{"compound": "ZrPo", "space_group": "P6₃/mmc, hexagonal", "system": "+1.5% strain along the [11̄00] axis, no transverse cell relaxation", "method": "r2SCAN meta-GGA", "density of states within about 0.2 eV of the Fermi level [states/eV per atom]": 0.357, "energy relative to the unstrained cell [meV/atom]": 2.066, "uniaxial stress, positive in tension [GPa]": 1.635}
{"compound": "Co₂Pd₃Ni₂", "space_group": "R3m, rhombohedral", "method": "EAM (force field)", "remark": "without LO-TO splitting", "top optical phonon [cm⁻¹]": 289}
{"compound": "Ni₄V₂Ge₅", "space_group": "Ibam, orthorhombic", "method": "r2SCAN meta-GGA", "density [g/cm³]": 7.758, "mean distance to the nearest neighbour [Å]": 2.398, "lattice constant a [Å]": 6.982, "lattice constant b [Å]": 16.99, "lattice constant c [Å]": 5.050, "mean distance from the Ni site to its first shell of neighbours [Å]": 2.741}
{"compound": "ScRh₂PtB", "space_group": "P4/mmm, tetragonal", "method": "r2SCAN meta-GGA", "volume [Å³ per atom]": 14.1}
{"compound": "Sr₂PdCd", "space_group": "P4/mmm, tetragonal", "method": "vdW-DF2", "bulk modulus [GPa]": 30}
{"compound": "KCo₂S₂", "space_group": "I4/mmm, tetragonal", "method": "DFT (PBEsol)", "remark": "doubtful: it relaxed to a cell whose proportions differ from the given one's by over 8%", "net moment [μB per atom]": 0.33}
{"compound": "C14H9I", "space_group": "Pnma", "system": "at 6 GPa", "experimental value": "C14H9I (Pnma): a = 23.161, b = 9.844, c = 4.833 Å (293 K, diffraction, on the paper's own axes)", "method": "r2SCAN+D3(BJ)", "lattice constant a [Å]": 22.58, "lattice constant b [Å]": 8.679, "lattice constant c [Å]": 4.393, "density [g/cm³]": 2.347, "mean distance to the nearest neighbour [Å]": 1.170, "shortest distance from H to its first shell of neighbours [Å]": 1.076}
{"compound": "InB3N4", "space_group": "Amm2", "method": "DFT (PBEsol)", "volume [Å³ per atom]": 9.6}
{"compound": "Lu₂S₃ (lutetium sesquisulfide)", "space_group": "Pnma, orthorhombic", "system": "cell parameters taken from Sb₂S₃", "method": "rev-vdW-DF2", "onset of strong absorption (10 per μm) [eV]": 2.560, "reflectance at 589 nm [%]": 28.14, "refractive index at 589 nm": 3.254, "refractive index at 193 nm": 1.821, "extinction coefficient at 193 nm": 2.217}
{"compound": "C₈H₂I₄O₄", "space_group": "C2/m, monoclinic", "method": "r2SCAN+D3(BJ)", "hole mass (harmonic mean over directions) [m_e]": 1.683, "shear modulus (Hill average) [GPa]": 5.67, "Young's modulus (Hill average) [GPa]": 14.87, "Poisson's ratio (Hill average)": 0.312}
{"compound": "paramelaconite (Cu₄O₃)", "system": "(110) biaxial strain, ε = -1.6%", "method": "HISS", "net moment [μB per atom]": 0.29}
{"compound": "BeCd₂SeTe₂", "space_group": "Imm2, orthorhombic", "method": "HSE06 hybrid DFT", "remark": "doubtful", "hole mass (harmonic mean over directions) [m_e]": 0.293}
{"compound": "fct PtFe", "experimental value": "volume 13.80 Å³/atom (diffraction)", "method": "SCAN", "remark": "not the ground state", "volume [Å³ per atom]": 13.6}
{"compound": "Sr₂MgGeN", "space_group": "P2₁/m, monoclinic", "method": "vdW-DF2", "energy of formation [eV per atom]": -0.70}
{"compound": "CeFeC₂", "space_group": "Cc, monoclinic", "method": "DFT (PBEsol)", "energy of formation [eV per atom]": -0.32}
{"compound": "Bi₂CN₂O₂", "space_group": "P3̄m1, trigonal", "method": "SevenNet-l3i5 (machine-learned potential)", "remark": "without LO-TO splitting", "top optical phonon [cm⁻¹]": 2044}